DFT results

Calculations on the (001) surface of α-MoSi2 in I4/mmm with r2SCAN meta-GGA yield a specific surface energy of 2.5 J/m^2.

Calculations on gallium selenide (GaSe) in C2/m, monoclinic with r2SCAN+rVV10 yield a compression modulus of 29 GPa. Experiment gives GaSe (P-6m2) a bulk modulus of 28.6 GPa (the Reuss average, which is a lower bound, from measured elastic constants).

With Boltzmann equation in PET-MAD, on a structure that the potential relaxed and DFT didn't, we obtain for Mg2CdAs2 in I41/acd (temperature: 300) an off-diagonal fraction κOD/κL at 300 K (phonon Boltzmann transport, MLFF) of 25.05 %, a proportion of heat-carrying phonon scattering due to 4-phonon interactions at 300 K (Peierls-Boltzmann equation, machine-learning force field) of 5.9 %, a κ-weighted median phonon MFP (MLIP, BTE, 300 K) of 54.8 nm, a κ_lat (a axis, 300 K, MLIP-BTE) of 1.08 W m-1 K-1, a phononic thermal conductivity κph parallel to the crystallographic b axis at 300 K from the BTE with a machine learning potential (MLP) of 1.08 W m-1 K-1 and a c-axis κ_lat at 300 K from Boltzmann transport with a machine-learned force field of 0.90 W m-1 K-1.

Calculations on alpha-thorium disilicide with r2SCAN meta-GGA yield an atomic volume of 21 Å^3/atom. As measured, it has a volume of 20.35 Å³/atom (diffraction).

Calculations on SrGa₄ThN₆(130) in Cm, monoclinic with DFT (PBEsol) (remark: may be polar) yield a specific surface energy of 1.4 J/m^2.

Calculations on sulvanite Cu3VS4 in P-43m with HISS yield a calculated Eg (HISS) of 2.37 eV and a calculated difference between the lowest direct and fundamental band gaps (E_dir − Eg) in HISS of 0.24 eV. Experimentally, Cu3VS4 (P-43m) has a band gap of 1.3 eV (infrared absorption edge).

With r2SCAN+rVV10, we obtain for PbPtSe₃ in P2₁/m, monoclinic a compression modulus of 44 GPa.

With r2SCAN meta-GGA, we obtain for YAgO₂ in I4₁/amd, tetragonal a mass per unit volume of 6.62 g/cm³, an E_compound − E_competing phases of 88 meV atom⁻¹ and an E_coh of 5.56 eV per atom.

Calculations on MgCoCrO₄ in Imma, orthorhombic (temperature: 300) with Boltzmann equation in r2SCAN+U (remark: without scattering by spins) yield a κl,avg at T = 300 K from r²SCAN+U of 53.5 W m-1 K-1, a smallest principal value of the lattice thermal conductivity tensor at 300 K from the Boltzmann transport equation with r²SCAN+U of 52.58 W m-1 K-1 and a lattice thermal conductivity anisotropy κ_max/κ_min at 300 K (r2SCAN+U, BTE) of 1.05.

Calculations on MgNiAl₂ in Cmcm, orthorhombic with r2SCAN meta-GGA yield a compression modulus of 94 GPa.

With r2SCAN+rVV10, we obtain for MgPd₃O₆ in Cmmm, orthorhombic an atomic volume of 11 Å^3/atom.

Calculations on majindeite (Mg₂Mo₃O₈) with HSE06 hybrid DFT yield an optical permittivity ε_opt of 5.10, a lowest optical phonon frequency at Γ of 78 cm-1 and an ω_max(Γ) with LO–TO splitting of 878 cm-1.